Calculated properties

TiWP$_2$ [P$\bar{3}$m1, No. 164], neutral titanium vacancy defect (v$_{Ti}$), pure-element reservoirs, 36-atom supercell by r2SCAN -> formation enthalpy 3.4 eV
Al$_5$AsSb$_4$ [I$\bar{4}$, No. 82], neutral hydrogen interstitial (H$_{i}$), supercell of 40 atoms by MGGAC -> net μ$_{spin}$ per cell 0.993 μ_B, largest atomic spin magnetic moment 0.234 μ_B
Sc$_3$Rh$_2$(0001) surface [P$\bar{3}$m1, No. 164], 11.0 Å thick by r²SCAN+rVV10 (remark: doubtful: it includes the strain energy of another functional's geometry) -> surface formation energy 1.2 J/m²
KAuTe$_2$(100) surface [P4/mbm, No. 127], 12.1 Å thick by HSE06 -> average nearest-neighbor distance 2.913 Å, slab thickness between the outermost nuclei 10.99 Å, minimum interatomic distance 2.657 Å
CdGa$_2$Se$_2$Te$_2$ [C2, No. 5], substitutional bismuth impurity at the tellurium site (Bi$_{Te}$), 1 in every 10 substituted by r²SCAN+D4 -> net μ$_{spin}$ per cell 1 μ_B, largest atomic spin magnetic moment 0.291 μ_B
CeTiGe(100) surface [I4/mmm, No. 139], 4.0 Å thick by r2SCAN (remark: doubtful) -> surface formation energy 1.4 J/m²
Cu11Al [P-62m], (10-10) surface, 3.8 Å film by HSEsol (remark: doubtful: it includes the strain energy of another functional's geometry) -> surface formation energy 1.7 J/m²
FeNi$_2$ [I4/mmm, No. 139] by PBEsol -> net magnetization 1.3 Bohr magnetons per atom; vs measured: FeNi2 (alloy, Fm-3m): saturation moment per atom = 1.444 μB (2 K, SQUID)
LaPdGeN [P4/nmm, No. 129], substitutional carbon impurity at the nitrogen site (C$_{N}$), 1 in every 8 substituted by PBEsol -> energy of substitution 2.3 eV
Ta$_2$TiSiC$_4$(11$\bar{2}$0) surface [P3m1, No. 156], 8.2 Å thick by HSE06 -> near-Fermi-level density of states (DOS, window half-width ≈ 0.2 eV) 0.249 states/eV per atom
TiTaW$_2$ [F$\bar{4}$3m, No. 216], neutral tungsten vacancy defect (v$_{W}$) (next to 4 Ta and 4 W), pure-element reservoirs, 32-atom supercell by PBEsol -> formation enthalpy 3.8 eV
La$_8$As$_3$Se$_5$ [R$\bar{3}$m, No. 166] by r²SCAN+rVV10+SOC -> near-Fermi-level density of states (DOS, window half-width ≈ 0.4 eV) 0.467 states/eV per atom
Ta2VO6 [P42/mnm], Co substituting for Ta, 1 in 8 by r²SCAN-L (remark: not the ground state; doubtful: it includes the strain energy of another functional's geometry) -> energy of substitution 3.6 eV
Ba$_2$HgSbBi [Cmc2$_1$, No. 36] by PBEsol -> G$_{VRH}$ 14.95 GPa, polycrystalline Young's modulus (Hill) 38.45 GPa, Poisson's ratio (Hill) 0.286, aggregate compressional wave velocity V$_P$ 2.635 km/s, transverse elastic wave velocity in the polycrystal 1.442 km/s, θ$_D$ from the mean sound velocity 143.4 K
K$_2$Pd$_3$Se$_4$(110) surface [Fmmm, No. 69], 8.2 Å thick by SevenNet-0 (machine-learned potential) -> surface formation energy 0.4 J/m²
BaIrNiCu(11$\bar{2}$0) surface [R3m, No. 160], 8.4 Å thick by HSE06 (remark: doubtful: it includes the strain energy of another functional's geometry) -> surface formation energy 1.3 J/m²
potassium tetrabromoplatinate(II) [P4/mmm, No. 123], substitutional tellurium impurity at the bromine site (Te$_{Br}$), 1 in every 16 substituted by BLYP (remark: doubtful) -> theoretical largest gap near E$_F$ 0.929 eV
Cd$_2$HgO$_3$ [R$\bar{3}$m, No. 166], substitutional gold impurity at the cadmium site (Au$_{Cd}$), 1 in every 8 substituted by r²SCAN+SOC (remark: doubtful: it includes the strain energy of another functional's geometry) -> energy of substitution 3.3 eV
AgTl2CrCl6 [C2/m] by PBEsol+DMFT -> largest paramagnetic-state d-shell local moment at long times 3.105 μ_B, maximum instantaneous local moment of a d shell 3.265 μ_B
NbVW$_2$Si$_2$C$_6$ [Cm, No. 8] by BEEF-vdW -> theoretical energy band gap 0.0 eV
YZrTiNi$_9$ [R3m, No. 160] by r2SCAN -> E$_{form}$ -0.4 eV per atom
Zr$_2$AuGe$_2$(100) surface [P4/mbm, No. 127], 3.4 Å thick by r2SCAN -> surface formation energy 1.4 J/m²
ZrTiPd(110) surface [I4mm, No. 107], 11.2 Å thick by optPBE-vdW -> WF 4.0 eV
In2BiSb [P4mm] by r2SCAN (remark: doubtful: it relaxed to a cell whose proportions differ from the given one's by over 8%) -> near-Fermi-level density of states (DOS, window half-width ≈ 0.4 eV) 0.318 states/eV per atom, mixing energy relative to InBi and InSb in the P4/nmm structure 0.605 meV atom⁻¹